Simulation summary

HSE06 run on In2Ga2P3As [No. 6] finished: cell parameter a = 7.029 Å, lattice parameter b = 4.050 Å, lattice parameter c = 13.48 Å
PBEsol run on AgCu2Cl4 [P-42m], Zn substituting for Cu, 1 in 8 finished: cell parameter a = 5.206 Å, lattice parameter c = 5.904 Å, mean dopant-site bond length (CN = 4) = 2.273 Å, change in cell volume per atom = 1.129 %
r2SCAN run on Ba2IrZnN [P4/mmm], Cu substituting for Zn, 16.7% Cu finished: cell parameter a = 5.786 Å, lattice parameter c = 3.782 Å, mean dopant-site bond length (CN = 14) = 3.669 Å, change in cell volume per atom = -0.470 %
r2SCAN run on Zr2TiGeO8 [No. 21], point defect Hf_{Ti}, sublattice concentration 1/4 finished: cell parameter a = 5.480 Å, lattice parameter b = 10.21 Å, lattice parameter c = 5.483 Å, mean dopant-site bond length (CN = 6) = 2.067 Å, change in cell volume per atom = 1.299 %
r2SCAN run on IrSF, 2D form finished: cell parameter a = 3.351 Å, z_max − z_min of the atomic positions = 2.308 Å
r2SCAN run on cubic Na3PSe4, point defect Sb_{Se}, sublattice concentration 1/16 finished: cell parameter a = 7.352 Å, mean dopant–nearest-neighbour distance = 2.500 Å, change in cell volume per atom = 1.636 %
r2SCAN run on LaCo3Ga2 [P6/mmm], In substituting for Ga, 1 in 12 finished: cell parameter a = 8.998 Å, lattice parameter c = 4.046 Å, mean dopant-site bond length (CN = 6) = 2.625 Å, change in cell volume per atom = 1.615 %
r2SCAN run on palladium nickel germanide (Pd3Ni4Ge4) [No. 44] finished: cell parameter a = 3.805 Å, lattice parameter b = 10.84 Å, lattice parameter c = 7.158 Å
r²SCAN+D3(BJ) run on WMo3Se5Te3 [No. 6] finished: cell parameter a = 5.861 Å, lattice parameter b = 3.388 Å, lattice parameter c = 13.46 Å
r2SCAN run on SnGe2Si5 [No. 38] finished: cell parameter a = 3.972 Å, lattice parameter b = 7.987 Å, lattice parameter c = 11.29 Å
r2SCAN run on Ni-Ag compound NiAg8 [No. 139] finished: cell parameter a = 8.612 Å, lattice parameter c = 4.000 Å
r2SCAN run on indium aluminum arsenide (InAl3As4) [No. 156], point defect Sn_{In}, sublattice concentration 1/4 finished: cell parameter a = 4.074 Å, lattice parameter c = 13.54 Å, mean dopant-site bond length (CN = 4) = 2.660 Å, change in cell volume per atom = 0.564 %
r2SCAN run on alpha-TiPd finished: cell parameter a = 4.560 Å, lattice parameter b = 2.779 Å, lattice parameter c = 4.873 Å [experiment: a = 4.55 Å (powder, X-ray diffraction, on the paper's own axes)]
HSE06 run on magnesium yttrium fluoride (MgY2F8) [No. 12] finished: cell parameter a = 9.394 Å, lattice parameter b = 7.022 Å, lattice parameter c = 4.593 Å, calculated density = 4.097 g cm⁻³, average nearest-neighbor distance = 2.045 Å, cell angle beta (conventional cell) = 108.6 deg
PBEsol run on magnesium zinc selenide (MgZnSe2) [No. 8], point defect Al_{Zn} (site 1 of 2), +0.8% biaxial strain in the (10-10) plane (cubic {211}), 1 in 8 substituted finished: cell parameter a = 7.072 Å, lattice parameter b = 4.112 Å, lattice parameter c = 13.74 Å, mean dopant-site bond length (CN = 4) = 2.462 Å, change in cell volume per atom = 0.819 %
r2SCAN run on Mn-Co-Ni compound Mn2CoNi5 [No. 123], point defect Ag_{Mn} (next to 12 Ni), sublattice concentration 1/8 finished: cell parameter a = 3.602 Å, lattice parameter c = 7.043 Å, mean dopant-site bond length (CN = 12) = 2.567 Å, change in cell volume per atom = 1.185 %